DFT results

zinc-blende CdTe in F-43m, No. 216
functional: TPSS
bulk elastic modulus: 35 GPa
experimental value: bulk modulus 42.9 GPa

Ta3Co8Al in R3m, No. 160
functional: DFT (PBE)
formation enthalpy: -0.2 eV per atom

SrN2 in I4/mmm
functional: DFT (PBEsol)
remark: without LO-TO splitting
maximum zone-center phonon frequency (no LO-TO splitting): 1556 1/cm

MoGeSi in I4mm, No. 107, +2% equibiaxial strain in (001)
functional: DFT (PBE)
volume: 15 Å³ per atom

4H-ZnSe in P63mc, +1.2% biaxial strain in the (0001) plane
functional: DFT (PBEsol)
remark: doubtful
static dielectric constant ε0: 10
experimental value: unstrained ZnSe (cubic, F-43m): static permittivity 9.1 (300 K)

ordered ZnSe0.5Te0.5 in P-4m2, No. 115, +1% biaxial strain in (100), no Poisson relaxation
functional: RPBE
computed minimum vertical band gap: 0.815 eV
experimental value: unstrained ZnSe0.5Te0.5 (alloy, F-43m): band gap 2.12 eV

Li2SrMgP2O8 in P-3
functional: revPBE+D3(BJ)
remark: doubtful: it includes the strain energy of another functional's geometry
formation enthalpy: -2.6 eV per atom

gamma-P3N5 in Imm2, No. 44
functional: DFT-LDA
volume: 9 Å³ per atom
experimental value: volume 9.25 Å³/atom (diffraction)

Ag2MnSiO4 in Pmn21
functional: PBE+U
volume: 14 Å³ per atom

TlInV2O6 in R-3, No. 148, R-3 ordered phase, 0% dissimilar pairs
functional: DFT (PBE)
volume: 25 Å³ per atom

Fe2CoPd2Ni in Amm2, No. 38
functional: DFT (PBEsol)
density of states N(E) averaged over approximately EF ± 0.2 eV: 0.804 states/eV per atom
spin polarization near the Fermi level: -64.21 %
highest spin moment of any atom: 2.986 μ_B

alpha-cristobalite GeO2 in P41212
functional: DFT (PBE)
harmonic mean of the directional hole effective masses: 2.946 m_0
isotropic shear modulus μ (Hill approximation): 23.71 GPa
isotropic Young's modulus in the Voigt–Reuss–Hill (VRH) scheme: 48.62 GPa
stiffness matrix element C11: 44.34 GPa
stiffness matrix element C12: -0.19 GPa
stiffness matrix element C13: 7.30 GPa
experimental value: GeO2 (amorphous, glass): Young's modulus 43.3 GPa; GeO2 (tetragonal, P42/mnm): shear modulus 150 GPa